## BaSbO2Cl (space group Cmcm)
r2SCAN+rVV10 results
volume: 21 Å³/atom
lab value: volume = 20.63 Å³/atom (diffraction)

## magnesium manganese oxide (Mg3Mn2O7) (space group Cmc21)
Boltzmann equation in r2SCAN+U results
share of the lattice thermal conductivity that is tunnelling between modes at 300 K by the Boltzmann equation in r2SCAN+U: 13.77 %
mean width of the phonons, as a share of their frequency, at 300 K by the Boltzmann equation in r2SCAN+U: 1.80 %

## Hf6RePb2 (space group P-62m)
r2SCAN+rVV10 results
shear modulus: 42 GPa
Young's modulus: 112 GPa

## magnesium cadmium zinc sulfide (MgCd2ZnS4) (space group I-4)
HSE06 results
calculated band gap: 2.9 eV

## Sc5Ru intermetallic (space group Cmmm)
r2SCAN results
formation energy: -0.1 eV/atom

## indium selenide (InSe3) (space group P1)
r2SCAN+rVV10 results
volume: 29 Å³/atom

## ilmenite-type LiAsO3
HSE06, of the electrons alone, at long wavelengths results
birefringence: 0.188
refractive index: 1.786

## Ga2TeS (space group P3m1)
vdW-DF-cx results
volume: 31 Å³/atom